Calculated properties

ThO2 (Fm-3m) by r²SCAN+rVV10 => single-crystal elastic constant C33 376 GPa, single-crystal elastic constant C44 78.7 GPa, single-crystal elastic constant C66 78.7 GPa [experiment: C44 = 79.7 GPa (cubic, single crystal, 298 K)]
osbornite (TiN) by revPBE => single-crystal elastic constant C33 554 GPa, single-crystal elastic constant C44 161 GPa, single-crystal elastic constant C66 161 GPa [experiment: C44 = 163 GPa (cubic)]
rock-salt SrO (Fm-3m) by vdW-DF3-opt2 => single-crystal elastic constant C33 186 GPa, single-crystal elastic constant C44 53.9 GPa, single-crystal elastic constant C66 53.9 GPa [experiment: C44 = 56 GPa (single crystal, single-crystal ultrasonics)]
post-perovskite CaPtO3 by BEEF-vdW => single-crystal elastic constant C33 280 GPa, single-crystal elastic constant C44 58.8 GPa, single-crystal elastic constant C66 68.9 GPa